Calculated properties

Q: What does DFT (r2SCAN) give for the (110) face of zinc blende Si$_{0.5}$Ge$_{0.5}$ (F$\bar{4}$3m) (11.7 Å film, hydrogen-capped)?
A: The computed band gap E$_g$ is 1.22 eV.
In the lab, Si0.5Ge0.5 (alloy, amorphous) shows an optical gap of 1.43 eV (film, hydrogenated a-Si,Ge:H, about 50 at.% Ge, magnetron sputtered, Tauc plot).

Q: What does HSEsol give for the (10-10) surface of beta-Sn3N4 (P63/m) (7.6 Å film)?
A: The computed band gap E$_g$ is 0.44 eV.
As measured, bulk Sn3N4 (Fd-3m) has a band gap of 1.6 eV (powder, soft X-ray absorption and emission spectroscopy).

Task: estimate the HSE06@PBE result for a neutral Mg-on-Zn antisite defect (MgZn) in ordered Mg$_{0.5}$Zn$_{0.5}$SnO$_3$ (R3) (40-atom cell).
Answer: computed max. energy gap near E$_F$ 3.644 eV and computed HOMO-LUMO gap 3.644 eV

Task: estimate the DFT (PBE) result for the (110) face of TiSnSe$_4$ (Imma) (7.8 Å film) (remark: doubtful: it includes the strain energy of another functional's geometry).
Answer: surface energy γ 0.18 J/m2

Task: estimate the DFT (PBE) result for the (11-20) surface of HfTiN2 (P-6m2) (9.1 Å film).
Answer: density of states within about 0.2 eV of the Fermi energy 0.582 states/eV per atom

Task: estimate the mBJ result for CuAlW$_2$O$_8$ (C2/c).
Answer: computed band gap E$_g$ 0.78 eV

Task: estimate the r2SCAN+rVV10 result for the neutral W self-interstitial (W$_\text{i}$) in ordered NbW$_{0.5}$Mo$_{0.5}$Se$_4$ (Pmm2) (24-atom cell).
Answer: density of states within about 0.4 eV of the Fermi energy 0.376 states/eV per atom

Q: What does DFT (PBEsol) give for a neutral vacant Hf site (VHf) in ordered Zr$_{0.5}$Hf$_{0.5}$O$_2$ (P$\bar{4}$m2) (24-atom cell)?
A: The mean outward relaxation of the nearest neighbours around the defect is 0.065 angstrom and the maximum host-atom displacement is 0.276 angstrom.

Task: estimate the PBE0@PBE result for Ge4TeSe3 (R3m).
Answer: computed band gap E$_g$ 1.24 eV

Task: estimate the DFT (PBEsol) result for the (100) face of θ-Al$_2$Cu (I4/mcm) (12.0 Å film).
Answer: mean distance to the closest neighbouring atom 2.490 angstrom, film thickness measured between the outermost atomic centers 10.55 angstrom and smallest interatomic separation 2.413 angstrom

Q: What does DFT (PBEsol) give for the (111) face of Ru$_3$Sb (Pm$\bar{3}$m) (9.0 Å film)?
A: The electron work function is 4.57 eV.

Q: What does DFT (r2SCAN) give for the neutral N self-interstitial (N$_\text{i}$) in ordered In$_{0.25}$Ga$_{0.25}$Al$_{0.5}$N (P$\bar{4}$2m) (64-atom cell)?
A: The maximum host-atom displacement is 0.758 angstrom.

Q: What does DFT (PBEsol) give for CuAlTe$_2$ (P3m1) (remark: doubtful)?
A: The Voigt–Reuss–Hill shear modulus is 15.09 GPa, the Young's modulus (Voigt–Reuss–Hill average) is 41.44 GPa, the second-order elastic constant C$_{11}$ is 74.83 GPa, the second-order elastic constant C$_{12}$ is 56.55 GPa, the second-order elastic constant C$_{13}$ is 30.11 GPa and the second-order elastic constant C$_{33}$ is 108.3 GPa.

Task: estimate the DFT (PBEsol) result for the (0001) surface of β-Si3N4 (P63/m) (7.3 Å film).
Answer: surface energy γ 2.88 J/m2
In the lab, Si3N4 (phase not stated) shows a mean surface energy of 1.8 J/m² (clean powder).

Task: estimate the hybrid DFT (HSE06) result for ordered Zr$_{0.5}$Ti$_{0.5}$O$_2$ (Pmma).
Answer: computed smallest valence-to-conduction band gap at the same k-point 3.717 eV
As measured, Zr0.5Ti0.5O2 (alloy, Pbcn) has a band gap of 3.65 eV (diffuse reflectance at room temperature).

Task: estimate the DFT (PBE) result for a (10-10) film of CrSb (about 10 Å thick).
Answer: total magnetic moment per atom 1.48 μ_B/atom

Q: What does BLYP give for a neutral Cu-on-Ru antisite defect (CuRu) in RuCuAl$_4$ (R$\bar{3}$m) (24-atom cell)?
A: The density of states within about 0.4 eV of the Fermi energy is 0.391 states/eV per atom.

Task: estimate the B3LYP result for a neutral Ga-on-Sb antisite defect (GaSb) (next to 2 Ga and 2 In) in InGa$_2$Sb$_3$ (Cm) (30-atom cell) (remark: doubtful).
Answer: net spin magnetic moment per cell 2 μ_B

Task: estimate the DFT (r2SCAN) result for the (001) face of CuAuSn (I4/mmm) (12.8 Å film).
Answer: electron work function 4.62 eV

Task: estimate the DFT (PBEsol) result for the (001) surface of bcc Fe (Im-3m) (9.9 Å film).
Answer: electron work function 3.98 eV
Experiment gives it a work function of 4.67 eV ((001) face).

Task: estimate the DFT (PBE) result for NiCuIn (P3m1).
Answer: E$_{form}$ 0.05 eV atom⁻¹

Task: estimate the DFT (PBE) result for PtRhCo$_4$Ni$_2$Al$_8$ (I4/mmm).
Answer: E$_{form}$ -0.68 eV atom⁻¹

Q: What does DFT (PBE) give for the (110) face of zinc blende ZnS (15.2 Å film)?
A: The ionization potential (IP) is 6.03 eV.
As measured, the (110) surface of ZnS (F-43m) has an ionisation energy of 7.5 eV ((110) face, photoemission).

Task: estimate the DFT (PBEsol) result for a neutral vacant As site (VAs) in LiCoAs (P4/nmm) (24-atom cell, from the pure elements).
Answer: ΔE$_f$ 2.90 eV

Q: What does DFT (PBEsol) give for low-temperature Mn$_4$Al$_{11}$?
A: The cell parameter a is 4.985 angstrom, the b is 5.002 angstrom and the cell parameter along the c axis is 8.695 angstrom.
When it is measured, a = 5.088, b = 8.844, c = 5.056 Å (single crystal, 295 K, single-crystal XRD, on the paper's own axes).

Task: estimate the DFT (PBEsol) result for Nb on the W site (NbW) in ordered W$_{0.5}$Mo$_{0.5}$O$_3$ (P4cc) (1 in 4) (remark: doubtful: the moment doesn't fit the electron count, so bands are partly filled on this k-mesh).
Answer: net spin magnetic moment per cell 0.532 μ_B and maximum spin magnetic moment on a single atom 0.060 μ_B

Q: What does DFT (PBEsol) give for ordered W$_{0.4}$Mo$_{0.6}$ (Fmmm)?
A: The atomic volume is 15.5 Å³ per atom.

Q: What does DFT (PBEsol) give for Si on the In site (SiIn) in InAlO$_3$ (R32) (1 in 8)?
A: The cell parameter a is 5.138 angstrom, the cell parameter along the c axis is 13.66 angstrom, the average distance from the dopant site to its 6 nearest neighbors is 1.836 angstrom and the atomic volume change ΔΩ/Ω$_0$ is -1.670 %.

Q: What does SCAN give for a neutral vacant Co site (VCo) in CoZnO$_3$ (R$\bar{3}$) (40-atom cell)?
A: The computed HOMO-LUMO gap is 0.000 eV.

Q: What does PET-MAD-S 1.6 (machine-learned potential) give for the (100) surface of Al5P3As2 (Imm2) (3.9 Å film)?
A: The surface energy γ is 0.73 J/m2.

Task: estimate the DFT (PBE) result for a neutral vacant Ba site (VBa) in ordered BaZr$_{0.5}$Ti$_{0.5}$O$_3$ (Fm$\bar{3}$m) (40-atom cell) (remark: doubtful: the moment doesn't fit the electron count, so bands are partly filled on this k-mesh).
Answer: net spin magnetic moment per cell 0.663 μ_B and maximum spin magnetic moment on a single atom 0.030 μ_B

Q: What does MACE-MPA-0+D3(BJ) (machine-learned potential) give for ZrSn$_2$S$_3$Se$_3$ (Cm)?
A: The Voigt–Reuss–Hill shear modulus is 18.20 GPa, the Young's modulus (Voigt–Reuss–Hill average) is 45.38 GPa and the isotropic Poisson ratio (VRH) is 0.246.